DFT results

At the r²SCAN level, a nanosheet of AlCl3 (+1% in-plane biaxial strain) shows an IP of 8.33 eV.
At the GGA-PBEsol level, a (11-20)-oriented InN2Sc surface (P3m1) (5.3 Å thick film) shows a calculated direct gap E_g,dir of 1.171 eV.
According to GGA-PBEsol, the (11-20) surface of NaMoSO (R3m) (4.6 Å film) (remark: doubtful: the cells may differ in a second way, such as a distortion that only some of them made, so their differences needn't come from the stated change) has an electronic density of states near the Fermi level (within about 0.2 eV) of 0.468 states/eV per atom.
At the vdW-DF-cx level, ScSn3 (P6_3/mmc) shows an electronic density of states near the Fermi level (within about 0.2 eV) of 0.613 states/eV per atom.
According to PBE0@PBE, F2Sn (P4_12_12) has a calculated direct gap E_g,dir of 5.652 eV.
According to GGA-PBEsol, a (1 0 0)-oriented pyrite PdSe2 surface (9.5 Å thick film) has an electronic density of states near the Fermi level (within about 0.2 eV) of 0.407 states/eV per atom.
At the LDA level, a (0 0 1)-oriented β-BH4Na surface (P4_2/nmc) (11.6 Å thick film) shows a conduction band minimum below the vacuum level of 0.95 eV.
According to GGA-PBEsol, a (101) surface slab of As2BaCu2 (approximately 8 Å thick, indexed in the ordered unit cell, with Bi on the outermost As sites) has an electronic density of states near the Fermi level (within about 0.2 eV) of 0.519 states/eV per atom.
According to HSE06@PBE, a nanosheet of In2SSe (R3m) (4L) (remark: doubtful) has a conduction band minimum below the vacuum level of 4.99 eV.
At the GGA-PBE level, HfZrTiN3 (I4mm) shows an electronic density of states near the Fermi level (within about 0.4 eV) of 0.364 states/eV per atom.
At the r²SCAN level, HfNbSi12Ta4 (I222) shows a ΔE_f of -0.47 eV/atom.
At the SevenNet-0 (machine-learned potential) level, GaIn2O6Sc (R3) shows a Debye temperature from elastic constants of 454.8 K.
According to PW91, a nanosheet of AsSbSeTe2 (R3m) (3L) has a calculated VBM–CBM gap of 0.48 eV.
Measurements on GaTe0.5Se0.5 (alloy, monoclinic, C2/m) find a band gap of 1.8 eV (nanostructure, photoluminescence). According to r²SCAN+D3(BJ), a nanosheet of Ga2SeTe (R3m) (3L) has a calculated VBM–CBM gap of 1.01 eV.
At the r²SCAN level, a (0 1 0)-oriented Al3As3GaP surface (Cm) (4.0 Å thick film) shows an IP of 5.90 eV.
At the PET-MAD-S 1.6 (machine-learned potential) level, GeHg2Li4Mg (R3m) shows an incompressibility of 40 GPa.